Computed values

crystal  symmetry  case  theory  remark  result  experiment
ZrSnS3Se  Pmn21  sheet, 5 layers  rMS-RPBEl  doubtful  electron affinity 5.89 eV  -
ordered PbS0.2Se0.6Te0.2  Cm  point defect Pb_Se (q = 0) (site 3 of 3), supercell size: 30 atoms, reference: pure elements  LDA  doubtful: it includes the strain energy of another functional's geometry  formation enthalpy 2.55 eV  -
Al2 Co3 Mg1(1 1 0) surface  P4/mmm  d_slab = 8.1 Å  r²SCAN  -  total magnetic moment per atom 0.39 μB per atom  -
Ca1 Si1 Sr1  P31m  point defect N_i (q = 0), 27 atoms/cell  HSE06  doubtful  calculated HOMO-LUMO gap 0.163 eV  -
Mo6 Nb1 V2 W3(0 1 0) surface  Cmmm  d_slab = 14.0 Å  HSE06  -  calculated electronic band gap 0.00 eV  -
ordered Mg0.125Cd0.25Zn0.625O  Pm  point defect V_Zn (q = 0) (site 3 of 5), supercell size: 32 atoms, reference: pure elements  HSE06  doubtful: it includes the strain energy of another functional's geometry  formation enthalpy 6.71 eV  -
C1 F1 Fr1 O3 Pb1(11-20) surface  P-6m2  d_slab = 5.4 Å  r2SCAN+rVV10  -  surface energy σ 0.28 J/m²  -
As2SSe2  P-1  Sn substituting for As (next to 3 Se), 1 in 12  HSE06+D3(BJ)  -  calculated largest spacing between adjacent energy levels near the Fermi level 0.440 eV; calculated HOMO-LUMO gap 0.000 eV  undoped As2SSe2 (amorphous): optical gap = 1.62 eV (298 K, glass; edge at 15% transmission, 0.178 cm thick (absorption about 8 cm-1), optical transmission)
Hf1 O8 Sn1 Zn4  P2/m  point defect O_i (q = 0), supercell size: 28 atoms, reference: pure elements  r²SCAN  -  formation enthalpy 1.37 eV  -
Ag1 F6 V1  R-3  point defect Vac_Ag (q = 0), supercell size: 32 atoms, reference: pure elements  WC  doubtful: it includes the strain energy of another functional's geometry  formation enthalpy 1.26 eV  -
Ge7 Sn5  P3  point defect Ga_Sn (next to 1 Ge and 3 Sn), 1 in every 15 substituted  r2SCAN+SOC  -  electronic density of states near the Fermi level (within about 0.4 eV) 0.116 states/eV per atom  -
Ga2 Hf1 Pd1  Pnma  -  HSE06  doubtful: it includes the strain energy of another functional's geometry  formation enthalpy -0.73 eV/atom  -
Al1 Ba1 Sr1 Zn1(11-20) surface  R3m  d_slab = 4.5 Å  HSE06  -  calculated electronic band gap 0.00 eV  -
Au5Zn2  C2/c  (001) surface, 11.0 Å film  PBEsol  -  electronic density of states near the Fermi level (within about 0.2 eV) 0.294 states/eV per atom  -
K1 S2 Yb1  -  (11-20) slab, about 8 Å thick, with cesium in place of the outermost potassium  HSEsol  4f levels left out  electron affinity 1.53 eV  -
ordered Ga0.5Al0.5As0.25Sb0.75  C2  point defect Ga_As (q = 0), 32 atoms/cell  r²SCAN  -  average outward breathing displacement of the defect's nearest neighbours 0.004 Å; maximum displacement of a host atom from its unrelaxed position 0.068 Å  -
Mg4 Rh5 Sc1  P4/mmm  point defect Ca_Mg (next to 5 Mg, 8 Rh and 1 Sc), 1 in every 16 substituted  HSE06  -  ΔE_sub 0.94 eV  -
B2 Mn2 Y1  I4/mmm  -  PBEsol  -  total magnetic moment per atom 0.32 μB per atom  -
Ag6 In1 Sb1  Pmm2  point defect V_Ag (q = 0) (site 2 of 4), supercell size: 32 atoms, reference: pure elements  PBEsol  -  formation enthalpy 0.44 eV  -
Fe3 Ge1  Pm-3m  -  PBEsol  -  average volume per atom 11.6 Å^3/atom  Fe3 Ge1 (P63/mmc): volume = 12.21 Å³/atom (diffraction)
Co2Pd  P-62m  (10-10) surface, 7.8 Å film  HSE06  -  calculated electronic band gap 0.00 eV  -
O4 Ti1 W1  P21212  -  MACE-MPA-0 (machine-learned potential)  -  lowest q = 0 optical phonon frequency ν_opt (minus sign if imaginary) -36.61 1/cm  -
O1 Sc3 Zn1  Pm-3m  point defect F_O, 1 in every 7 substituted  HSE06  -  electronic density of states near the Fermi level (within about 0.4 eV) 0.379 states/eV per atom  -
Ir1 Ni2 Ru4  P3m1  -  r2SCAN+rVV10  -  electronic density of states near the Fermi level (within about 0.4 eV) 1.072 states/eV per atom  -